PtNiGeSi in Pmc21, +1% biaxial strain in the (001) plane / GGA-PBEsol / length of lattice vector a 3.551 angstrom / unit-cell edge length b 5.953 angstrom / c lattice constant 5.361 angstrom / theoretical density 10.39 g/cm^3 / mean nearest-neighbour distance 2.349 angstrom / minimum first-shell distance around Si 2.339 angstrom
diamond cubic elemental silicon, under an applied pressure of 1.5 GPa / GW (G0W0 from PBE) / computed E_g (direct) 3.195 eV; vs experiment: Si (Fd-3m) at ambient pressure: smallest direct gap = 3.5 eV (approximate value)
WMo2N3 in C2/m, ordering with C2/m symmetry, 50% of pairs unlike / r²SCAN / length of lattice vector a 12.45 angstrom / unit-cell edge length b 2.846 angstrom / c lattice constant 7.556 angstrom / theoretical density 11.52 g/cm^3 / mean nearest-neighbour distance 2.169 angstrom / angle β between the conventional lattice vectors a and c 115.9 degrees
TeSe2 in P4_32_12, under biaxial strain of +2% in the (110) plane, other dimensions fixed / GGA-PBE / conduction-band effective mass 0.27 m_e
ordered Sn0.5Ge2.5N4 in Pm, under biaxial strain of -3.6% in the (001) plane, other dimensions fixed / r²SCAN / strain energy 42.04 meV per atom / half-trace of the in-plane stress tensor (compression negative) -14.25 GPa
ordered Sn0.5Si0.5O2 in F-43m / AM05 / formation enthalpy -1.73 eV/atom
MoWS2Te2, sheet / r²SCAN (remark: doubtful) / IP 5.92 eV
ZrVSiGe in Pmm2, under an applied pressure of 7.5 GPa / GGA-PBEsol / maximum distance from Ge to its first-shell neighbors 3.037 angstrom / volume change -4.703 %
antifluorite dimagnesium plumbide / vdW-DF-cx / V/N 27.2 A^3/atom; vs experiment: volume = 26.62 Å³/atom (diffraction)
Pb2CdF6 in I4/mmm / r2SCAN+rVV10 / formation enthalpy -2.49 eV/atom
Mn2FePtNi12 in Pmmm, under biaxial strain of +2% in the (010) plane / GGA-PBEsol / maximum distance from Fe to its first-shell neighbors 2.542 angstrom / ε_⊥ (normal to the (010) plane) -2.420 %
cubic lanthanum orthochromite / PET-OMat-S (machine-learned potential) (remark: not the ground state) / V/N 12.1 A^3/atom; vs experiment: volume = 11.86 Å³/atom (diffraction)
CdZn4S5 in R3m, +2.25% uniaxial strain along [0001] / Stillinger-Weber (force field) / strain energy 2.533 meV per atom / uniaxial stress σ (positive in tension) 1.679 GPa
Mg2MnGaO5 in Ima2 / r²SCAN / largest local magnetic moment (spin contribution) 3.650 μ_B
Cd3In in Immm, +1.6% uniaxial strain along [100] / PBEsol+D3(BJ) / V/N 21.2 A^3/atom
TaNb2SbO10 in Pm / r²SCAN (remark: doubtful) / mean nearest-neighbour distance 1.894 angstrom
ε-bismuth sesquioxide, under biaxial strain of +1% in the (100) plane / GGA-PBEsol / strain energy 0.805 meV per atom / half-trace of the in-plane stress tensor (compression negative) 0.890 GPa
SnGeSi4O12 in C2, under biaxial strain of +2% in the (001) plane / GGA-PBE / strain energy 2.439 meV per atom / half-trace of the in-plane stress tensor (compression negative) 1.715 GPa
CuAu-ordered GaAs0.5P0.5, under biaxial strain of +3% in the (001) plane / GGA-PBE / ε_⊥ (normal to the (001) plane) -2.554 %
thallium tetrafluoroaluminate (TlAlF4) in P4/mmm, +1.5% axial strain in the [001] direction / PET-OMAD-S (machine-learned potential) / strain energy 0.681 meV per atom / uniaxial stress σ (positive in tension) 1.054 GPa
gallium orthotantalate (GaTaO4) in I4_1/amd, constrained to the AlTaO4 lattice / GGA-PBEsol / lowest optical-branch frequency at the BZ center (negative for an imaginary mode) 49.22 cm-1
Ge2BiInTe5 in R3m / rev-vdW-DF2 / V/N 30.7 A^3/atom
TiSi5C6 in P3m1 / GGA-PBEsol / V/N 10.8 A^3/atom
WMoP2Br2 in P-6m2 / PBE+D3(BJ) / theoretical density 7.731 g/cm^3 / mean nearest-neighbour distance 2.538 angstrom / length of lattice vector a 3.196 angstrom / c lattice constant 12.18 angstrom / average nearest-neighbor distance at the 3-coordinate Br site 2.630 angstrom